DFT results

With r²SCAN, we obtain for SI2 (P42nm) a density of 4.05 g/cc and a cohesive energy per atom of 1.71 eV/atom.
With r²SCAN, we obtain for ScPbAgS3 (Imm2) a total magnetic moment per atom of 0.00 μ_B/atom.
With r²SCAN, we obtain for NbAlBa2O6 (R-3m) a density of 6.06 g/cc, a ΔE vs. competing phases of 36 meV atom⁻¹ and a cohesive energy per atom of 6.31 eV/atom.
Calculations on beta-ZrNCl with r2SCAN+rVV10 yield a V/N of 17.3 Å3/atom. In experiments on it, the volume is 17.29 Å³/atom (diffraction).
With r²SCAN, we obtain for MoTiN2 (P63/mmc) an E_form of -1.12 eV/atom.
Calculations on AlMoTi2 (Fm-3m) with GGA-PBEsol yield a ρ_ph(300 K) along the most conductive axis of 36.54 μΩ cm, an electrical resistivity anisotropy ratio (max/min) of 1.00, a ρ_ph(77 K) from Ziman's resistivity formula of 4.32 μΩ cm, a temperature coefficient of the phonon-limited resistivity at room temperature of 0.38 % per K, a Drude relaxation time at room temperature of 10.5 fs and a ħω_p (PBEsol) of 3.57 eV.
With r2SCAN+rVV10, we obtain for Cs4Te (Pm-3m) a density of 2.55 g/cc, a ΔE vs. competing phases of 134 meV atom⁻¹, a cohesive energy per atom of 1.74 eV/atom and a DOS(E_F) of 0.37 per eV per atom.
With GGA-PBEsol, we obtain for CdAgPd2 (I4/mmm) a total magnetic moment per atom of 0.00 μ_B/atom.
With r²SCAN, we obtain for KPaF6 (R-3) a highest Γ-point phonon frequency without LO–TO splitting of 590 1/cm, a scattering efficiency S of the strongest band at Raman shifts from 120 to 400 cm⁻¹ of 31.1 10⁻⁹ per cm and steradian, a total Raman dS/dΩ (non-LO modes, 120–400 cm⁻¹) of 59.2 10⁻⁹ per cm and steradian and an area of the dominant Raman band in the 120–400 cm⁻¹ window normalised to the whole-spectrum area of 21 %.
With GGA-PBEsol, we obtain for CuLi2Ge2 (I41/amd) a bulk resistivity at room temperature of 13.3 μΩ cm.
Calculations on YRbSe2 (R-3m) with r²SCAN yield an electronic dielectric constant of 4.93.
With GGA-PBEsol, we obtain for TiAs2S2 (R-3m) an ω_log of 20.9 meV and an electron–phonon coupling constant times mean square phonon energy of 189 meV².